DFT results

Compound  Symmetry  System  observed  Functional  Remark  Mean atomic volume [Å³ per atom]
ZnSnO₂  P4/nmm  -  -  MACE-MPA-0 (machine-learned potential)  -  17.2
TiMoS2Se2  P3m1  +0.5% uniaxial strain along [11-20]  -  PBE+D3(BJ)  -  19.0
spinel AlV₂O₄  Fd-3m  -  volume 9.82 Å³/atom (diffraction)  MACE-MPA-0 (machine-learned potential)  -  10.7
MoTiSe₃Te  P2₁/m  -  -  rev-vdW-DF2  -  22.3
AlGaPAs  Pmc2₁  under 1 GPa  -  DFT-PBEsol  -  21.2
BiSbSe₃  C2  -  -  PBEsol+D3(BJ)  -  25.0
AlGaN2  P3m1  -1.5% uniaxial strain along [1-100]  -  DFT (LDA)  -  10.6
PtRuNi₂Si₄  Pm  -  -  SevenNet-0 (machine-learned potential)  -  13.4
1T-TiS₂  -  -  volume 18.96 Å³/atom (diffraction)  rev-vdW-DF2  -  18.7
cubic CaTiO₃  Pm-3m  input structure: Cmmm, No. 65  CaTiO3 (Pnma): volume 11.17 Å³/atom (diffraction)  rigid-ion Morse (force field)  -  11.4
NaBaHfBiO6  F-43m  -  -  DFT-PBE  doubtful  14.7
ordered Ga₀.₅Al₀.₅P  P3m1  under 2 GPa  -  GFN1-xTB (tight binding)  -  21.3
HfTaPd₂Si₄  Pm  (100)-plane biaxial strain: +1%  -  DFT-PBE  -  16.3
RuPt₂Ni₃Si₆  P4mm  -  -  DFT-PBEsol  -  12.7
wurtzite CuCl  -  [1-100] axis strained uniaxially by -1.6%  unstrained CuCl (P63mc): volume 21.25 Å³/atom (diffraction)  revPBE  -  21.6
InTiAs₂  P3m1  -  -  DFT-PBE  -  27.2
alpha-Sn  -  -  volume 34.19 Å³/atom (diffraction)  DFT-PBEsol  -  34.7
Ga4As3P  P-43m  -  -  DFT (LDA)  -  21.7
TiWO₅  I4mm  -  -  PET-OMAD-S (machine-learned potential)  -  17.4
SnPtS₂Se₂  P3m1  -  -  DFT (LDA)  -  20.4
CaF2-type CoSi₂  -  [111] axis strained uniaxially by -1%  unstrained CoSi2 (Fm-3m): volume 12.87 Å³/atom (diffraction)  GFN1-xTB (tight binding)  -  13.6
ordered Ta₀.₃₇₅Nb₀.₆₂₅N  Pm  -  -  PET-OMAD-S (machine-learned potential)  -  10.4
InSb-I  -  -  volume 33.85 Å³/atom (diffraction)  DFT-r2SCAN  -  35.2
Pt2NCl  P-4m2  +1.6% biaxial strain in the (001) plane  -  PET-OMat-S (machine-learned potential)  -  16.0